Calculated properties

Cu7Al2Ga2 (P-6m2) / MACE-MPA-0 (machine-learned potential) / bulk modulus: 111 GPa
W4Mo2Ir3Ag3 (Pm) / PET-OMAD-S (machine-learned potential) / bulk modulus: 268 GPa
Ge3Se4Sn (#12) / PET-OMAD-S (machine-learned potential) / bulk modulus: 53 GPa
Ge7C (P-43m) / GFN1-xTB (tight binding) / bulk modulus: 84 GPa
Ti (#225) / revTPSS / bulk modulus: 117 GPa [measured: Ti (P63/mmc): bulk modulus 109.4 GPa (isothermal, piston-cylinder compression)]
GeMgNi2 (#225) / GGA-PBEsol / bulk modulus: 144 GPa
Hg3SeTe2 (#156), at the lattice parameters of Cd3SeTe2 / GGA-PBE / bulk modulus: 40 GPa
Cu (Fm-3m) / GGA-PBEsol / bulk modulus: 165 GPa [measured: bulk modulus 137 GPa]
CMoNNb (#123) / PET-OMat-S (machine-learned potential) / bulk modulus: 302 GPa
AsGaIn2P2 (#119) / GFN1-xTB (tight binding) / bulk modulus: 66 GPa
O3PbRu (#221), at the lattice parameters of BaRuO3 / r²SCAN / bulk modulus: 151 GPa [measured: unstrained O3PbRu (orthorhombic perovskite Pbnm, Pnma): bulk modulus 189.8 GPa (powder, 300 K, synchrotron XRD in diamond anvil cell)]
BaC2MgO6 (#166) / GGA-PBEsol / bulk modulus: 80 GPa [measured: BaC2MgO6 (R-3c): bulk modulus 66.2 GPa (single crystal, single-crystal X-ray diffraction in a diamond-anvil cell)]
HfNbO4 (#65) / MACE-MPA-0 (machine-learned potential) / bulk modulus: 210 GPa
Mn6Pt5Ni (Pmmm) / PET-OMat-S (machine-learned potential) / bulk modulus: 138 GPa
Ag2CeGa2 (#139) / PET-OMat-S (machine-learned potential) / bulk modulus: 60 GPa
N5Nb3Ru2 (#166) / PET-OMAD-S (machine-learned potential) / bulk modulus: 278 GPa
Al3PAs2 (P3m1) / r2SCAN+rVV10 / bulk modulus: 82 GPa
N2WZr (#164) / PET-OMat-S (machine-learned potential) / bulk modulus: 290 GPa
CdTaO3 (Pm-3m) / GGA-PBE / bulk modulus: 196 GPa
AlN4Sc3 (#221) / LDA / bulk modulus: 229 GPa
BiLuNi (#216), at the lattice parameters of LuNiSb / PET-OMat-S+D3(BJ) (machine-learned potential) / bulk modulus: 122 GPa
Na2NbO6Ta (#146) / SevenNet-0 (machine-learned potential) / bulk modulus: 111 GPa
TeZn (#160) / LDA / bulk modulus: 56 GPa [measured: TeZn (cubic ZnS type, F-43m): bulk modulus 51 GPa (mean cation polyhedral modulus, equals crystal's by symmetry)]
Cl6Cs2Re (#225) / LDA / bulk modulus: 22 GPa